Computed values

Within GFN1-xTB (tight binding), Sn5Ge7 (P3) is found to have a volume of 27 Å³ per atom.

CuAu2AgSn4 (P2/m) was studied in DFT-PBEsol, where its volume equals 21 Å³ per atom.

Al6P2As3Sb (Cm) (+0.8% uniaxial strain along [001]) was studied in DFT-PBE, where its volume equals 24 Å³ per atom.

HfZr2CN2 (P3m1) (+2.4% uniaxial strain along [0001]) was studied in DFT-PBEsol, where its volume equals 12 Å³ per atom.

Within MACE-MPA-0 (machine-learned potential), cubic ordered K1.5Li0.5O (Pn-3m, cubic) is found to have a volume of 20 Å³ per atom.

In the lab, AsIn (F-43m) shows a volume of 27.79 Å³/atom (diffraction). orthorhombic AsIn (Cmcm, orthorhombic) was studied in DFT-PBEsol, where its volume equals 23 Å³ per atom.

Experiment gives CdGeTe4Tl2 (I-42m) a volume of 31.08 Å³/atom (175 K, diffraction). Within DFT-PBEsol, tetragonal CdGeTe4Tl2 (I-42m, tetragonal) is found to have a volume of 30 Å³ per atom.

Within DFT-r2SCAN, orthorhombic O4ScTa (Pnc2, orthorhombic) (under uniaxial strain of +0.8% in the [001] direction) is found to have a volume of 12 Å³ per atom.

HfMoTiO6 (P3m1) was studied in MACE-MPA-0 (machine-learned potential), where its volume equals 10 Å³ per atom.

tetragonal AgTe2Y (P-421m, tetragonal) (under uniaxial strain of -1% in the [110] direction) was studied in DFT-PBEsol, where its volume equals 28 Å³ per atom.

CsKCl2 (Cmcm) was studied in PET-OMat-S (machine-learned potential), where its volume equals 38 Å³ per atom.

trigonal Cd2Te3Zn (P3m1, trigonal) (-3.6% equibiaxial strain in (0001)) was studied in DFT-PBE, where its volume equals 32 Å³ per atom.

As measured, O5Ta2 (Pmmm) has a volume of 12.73 Å³/atom (diffraction). B-O5Ta2 was studied in DFT-PBE, where its volume equals 12 Å³ per atom.

Within PET-OMat-S (machine-learned potential), trigonal ordered W0.5Mo0.5N (P-3m1, trigonal) (-1% equibiaxial strain in (0001)) is found to have a volume of 10 Å³ per atom.

Within DFT-PBEsol, AgAu2Sn (Pmm2) (+1.2% uniaxial strain along [010]) is found to have a volume of 18 Å³ per atom.

Measurements on AlNi (Pm-3m) find a volume of 11.96 Å³/atom (diffraction). beta-AlNi was studied in DFT-PBEsol, where its volume equals 12 Å³ per atom.